Computed values

DFT-PBEsol gives the (010) Ge2SSe surface (Cm) (d_slab = 5.8 Å) a surface formation energy of 0.44 J m⁻².

DFT-PBE gives the (11-20) SiGe surface (P-3m1) (7.9 Å slab, dangling bonds saturated with H) a theoretical minimum direct band gap of 1.671 eV.

DFT-HSE06 gives a sheet of Bi4S3Te3 (C2/m) (1 layer) a theoretical minimum direct band gap of 1.266 eV. Experiment gives bulk Bi2Te1.5S1.5 (alloy, R-3m) a band gap of 0.2 eV (ARPES at 10-80 K).

PBE+D3(BJ) gives a neutral La-site vacancy (V_La) in SnInLa4Ge4 (P4/m) (30-atom supercell, elemental reference states) (remark: doubtful: it includes the strain energy of another functional's geometry) a formation energy of 3.83 eV.

PBE+D3(BJ) predicts that In substituting for Cu (8-fold site) in Cu2SeTe (Pmm2) (1 in 16) (remark: doubtful) has a substitution energy of -0.20 eV.

DFT-PBEsol predicts that the (10-10) Ta2ZrC3 surface (P-3m1) (d_slab = 11.0 Å) has a near-Fermi-level density of states (DOS, window half-width ≈ 0.2 eV) of 0.283 states/eV per atom.

DFT-HSE06 gives a two-dimensional crystal of ZnCdCl4 a VBM depth below vacuum of 8.85 eV.

DFT (LDA) predicts that the (001) orthorhombic CrB surface (d_slab = 7.2 Å) (remark: doubtful) has a theoretical Eg of 0.00 eV. Experiment gives bulk CrB (orthorhombic, Bf type, Cmcm) a band gap of 0 eV (metallic, no gap).

DFT-PBE predicts that Sc4CN3 (Pm-3m) has an incompressibility of 186 GPa.

DFT-PBEsol gives a neutral W antisite on the Te site (W_Te) (site 1 of 3) in MoWSeTe3 (P3m1) (24-atom supercell, elemental reference states) (remark: doubtful: it includes the strain energy of another functional's geometry) a formation energy of 4.69 eV.

MACE-MPA-0 (machine-learned potential) predicts that the (100) surface of LaIrSi3 (I4mm) (6.4 Å film) has a surface formation energy of 1.22 J m⁻².

MACE-MPA-0+D3(BJ) (machine-learned potential) gives Sn4S6TeSe (R3m) an atomic volume of 24.2 A^3/atom.

DFT-PBEsol predicts that a N dopant on an O site (N_O) in rutile TiO2 (P42/mnm) (sublattice concentration 1/16) (remark: doubtful) has a largest atomic spin magnetic moment of 0.515 Bohr magnetons.

revPBE predicts that the (110) CuNiSi surface (F-43m) (d_slab = 7.6 Å) has a workfunction of 4.22 eV.

r2SCAN+rVV10 gives a two-dimensional crystal of Sn2SeTe (P21/m) (1 monolayer) a theoretical Eg of 1.13 eV.

GFN1-xTB (tight binding) predicts that a neutral lattice vacancy (V_Ge) in Ge (32-atom supercell, elemental reference states) has a formation energy of 1.14 eV. As measured, Ge (Fd-3m) has a vacancy formation energy of 2 eV (quenching).